Simulation summary

Compound & Space group & experiment & Method & Volume [Å³ per atom] \\
\hline
La2Zn2SiGe & C2/m & - & r²SCAN & 23 \\
platinum pernitride (PtN$_2$) & Pa$\bar{3}$ & - & GGA-PBEsol & 9 \\
Cs1 H5 K1 N1 & Cm & - & DFT-LDA & 16 \\
Au1 Bi1 O1 Se1 & Cmme & - & r²SCAN & 20 \\
Cd3 Hg6 S4 Te6 Zn1 & Pm & - & GGA-PBEsol & 30 \\
Au1 Cu1 Ir4 Zn6 & C2/m & - & PET-OMAD-S (machine-learned potential) & 14 \\
Ti5Mo & P-1 & - & EAM (force field) & 17 \\
Pb3Hg3SeTeS4 & Cm & - & GGA-PBEsol & 28 \\
Al1 Ca2 Zn3 & P6$_3$/mmc & - & r²SCAN & 20 \\
LaIrSbO & P4/nmm & - & r²SCAN & 20 \\
CoNiCu3 & Imm2 & - & r²SCAN & 11 \\
Ag11 Cu1 Ti4 & Pm$\bar{3}$m & - & MACE-MPA-0 (machine-learned potential) & 17 \\
rammelsbergite (nickel diarsenide) & Pnnm & volume 16.29 Å³/atom (diffraction) & DFT-LDA & 16 \\
Ti2TaGe6 & C222 & - & r²SCAN & 16 \\
Ru1 Ta1 V2 & F$\bar{4}$3m & - & GGA-PBEsol & 14 \\
Ge2 Hf1 P1 Ti2 Zr3 & Amm2 & - & mBEEF & 18 \\
Au4 Ta1 & I4/mmm & - & r²SCAN & 17 \\
Cu1 In2 Pd3 & P4/mmm & - & r²SCAN & 16 \\
Co8CuIrAl10 & P2/m & - & SevenNet-l3i5 (machine-learned potential) & 12 \\
Ba3 Cr1 O9 Ta2 & P$\bar{3}$m1 & - & GGA-PBEsol & 13 \\
Co1 Cu2 Ni3 & P3m1 & - & EAM (force field) & 11 \\
TiRh2 & Pnma & - & PET-MAD-S 1.6 (machine-learned potential) & 14 \\
Cs1 K1 S1 Se1 & P3m1 & - & HSE & 39 \\
As1 Au1 Ca1 & P$\bar{6}$m2 & - & MACE-MPA-0 (machine-learned potential) & 23 \\
LaBi2Sb2 & Cmcm & - & GGA-PBEsol & 29 \\
Fe1 Hf1 Zr2 & Cmc2$_1$ & - & GGA-PBEsol & 19 \\
Al1 Ca1 Zn1 & Imm2 & - & r2SCAN+D4 & 21 \\
Mg1 S2 & R$\bar{3}$m & - & r²SCAN & 20 \\
Au2 Pd1 Sn4 & C2/m & - & r²SCAN & 23 \\
Bi3 In1 Se6 & Cmc2$_1$ & - & HSE & 29 \\
Ba3 Cu1 Ir2 Rh3 Sn6 & F222 & - & r²SCAN & 24 \\
As3 Co1 Mn3 Ru2 & Amm2 & - & GGA-PBEsol & 14 \\